## B4SbAs3 (P-43m, No. 215)
DFT-PBEsol results
volume: 14.7 Å³ per atom

## alpha-MoB
HISS results
volume: 10.0 Å³ per atom
measured: volume = 10.23 Å³/atom (diffraction)

## Ca2Ru2Zn (Immm, No. 71)
DFT-r2SCAN results
volume: 20.6 Å³ per atom

## CoRuAl (I4mm)
DFT-PBEsol results
volume: 12.4 Å³ per atom

## CsRbLi4As2 (Pmm2, No. 25)
WC results
volume: 25.5 Å³ per atom

## CoAuAgSn2 (P3m1), spins alternating (10-11) planes
DFT-PBEsol results
volume: 18.6 Å³ per atom

## SrIn4As2 (C2/m)
DFT-PBEsol results
volume: 26.0 Å³ per atom

## HfTiC (P4/nmm)
PET-MAD-S 1.6 (machine-learned potential) results
volume: 13.0 Å³ per atom

## TaIr3Al2 (P4/mmm, No. 123), under 10 GPa
PET-OMAD-S (machine-learned potential) results
volume: 13.6 Å³ per atom

## rock salt SnS (Fm-3m, No. 225), under 1.5 GPa
DFT-HSE06 results
volume: 23.7 Å³ per atom
measured: SnS (Fm-3m) at ambient pressure: volume = 24.39 Å³/atom (diffraction)

## IrPdNi4Ge4Si2 (I4mm, No. 107), biaxially strained by +2.4% in the (100) plane
DFT-r2SCAN results
volume: 14.1 Å³ per atom

## Mg3LaY2Ag3 (Amm2, No. 38)
vdW-DF2 results
volume: 25.9 Å³ per atom

## HfTiPt2Cu2In2 (I-4, No. 82)
BEEF-vdW results
volume: 17.8 Å³ per atom

## CuAgIrBr6 (R3, No. 146), biaxially strained by -2.4% in the (0001) plane
r2SCAN+D3(BJ) results
volume: 24.5 Å³ per atom

## Ni5Cu3In4 (P3m1, No. 156), under 4 GPa
DFT-PBEsol results
volume: 13.4 Å³ per atom

## RaSr2PdO5 (Immm, No. 71), uniaxial strain ∥ [010]: +1.6%
PET-MAD-S 1.6 (machine-learned potential) results
volume: 15.8 Å³ per atom

## BaGa2B2O7 (Cmcm, No. 63), biaxially strained by -3% in the (001) plane
DFT-r2SCAN results
volume: 12.0 Å³ per atom
measured: unstrained BaGa2B2O7 (Cmcm): volume = 12.36 Å³/atom (diffraction)

## Mg2CdS2Te (Cmc21, No. 36), biaxially strained by +1.5% in the (001) plane
DFT-r2SCAN results
volume: 26.9 Å³ per atom

## ZrTaMo2S8 (Pmm2), -1% biaxial strain in the (010) plane
rev-vdW-DF2 results
volume: 18.9 Å³ per atom

## Bi2O2Se (I4/mmm, No. 139), uniaxial strain ∥ [100]: -0.75%
DFT-PBEsol results
volume: 18.2 Å³ per atom
measured: unstrained Bi2O2Se (I4/mmm): volume = 18.49 Å³/atom (diffraction)

## VNi3Se4 (Ima2, No. 46)
PET-OMat-S (machine-learned potential) results
volume: 19.2 Å³ per atom

## YLuSi2O7 (C2, No. 5)
DFT-r2SCAN results
volume: 12.8 Å³ per atom

## SrIn (Cmcm, No. 63)
HSE12s results
volume: 35.8 Å³ per atom

## LiBa4Bi3O12 (Im-3m, No. 229), uniaxial strain ∥ [111]: -2%
DFT-r2SCAN results
volume: 15.2 Å³ per atom

## BeCd6S7 (R3, No. 146)
DFT-PBEsol results
volume: 22.7 Å³ per atom

## MgCd3Se4 (R3m, No. 160)
DFT-r2SCAN results
volume: 28.2 Å³ per atom

## Au2HgSiS3Se (Cm, No. 8)
DFT-HSE06 results
remark: doubtful: it relaxed to a cell whose proportions differ from the given one's by over 8%
volume: 25.1 Å³ per atom

## YTa3O9 (Pnma, No. 62)
DFT-PBEsol results
volume: 11.5 Å³ per atom

## GaB2As3 (Imm2)
DFT-HSE06 results
volume: 16.2 Å³ per atom

## IrAlO4 (Pmmm, No. 47), ordering with Pmmm symmetry, 0% of pairs unlike
DFT-r2SCAN results
volume: 9.9 Å³ per atom

## C7H4NiO2S7 (C2/c, No. 15), under 2 GPa
HSE06+D3(BJ) results
volume: 13.2 Å³ per atom
measured: C7H4NiO2S7 (C2/c) at ambient pressure: volume = 15.38 Å³/atom (diffraction)

## HgCd2SnS4 (Cmmm, No. 65)
DFT-PBEsol results
volume: 20.7 Å³ per atom